Computed values

* tetragonal TaTe4 (P4/mcc), +1.6% axial strain in the [001] direction: optB88-vdW lowest Γ-point phonon frequency excluding acoustic modes (imaginary reported as negative) 32.71 1/cm
* trigonal AgZr (P-3m1): EAM (force field) V/N 20.6 Å3/atom [measured: AgZr (P4/nmm): volume 19.85 Å³/atom (diffraction)]
* cubic W6IrAl (Pm-3): HSE12 V/N 15.3 Å3/atom
* tetragonal LuSc3S4F4 (I4mm): HSE06 V/N 14.1 Å3/atom
* tetragonal AuAg4 (I4/m): PET-OMat-S (machine-learned potential) G_VRH 22.58 GPa, polycrystalline Young's modulus (Hill) 62.81 GPa, elastic tensor component C11 120.4 GPa, elastic tensor component C12 80.20 GPa, elastic tensor component C13 87.40 GPa, elastic tensor component C33 112.0 GPa
* trigonal RbMgSbI6 (P312), external pressure of 4 GPa: HSE06 calculated minimum direct band gap 2.844 eV
* cubic spinel Zn2GeO4: MN15 calculated E_gap 5.73 eV [measured: Zn2GeO4 (R-3): band gap 4.68 eV]
* orthorhombic ScHf2N2 (Immm), keeping the ScTi2N2 lattice: HSE06 electronic DOS in a window of about ±0.2 eV centered on the Fermi energy 0.410 states/eV per atom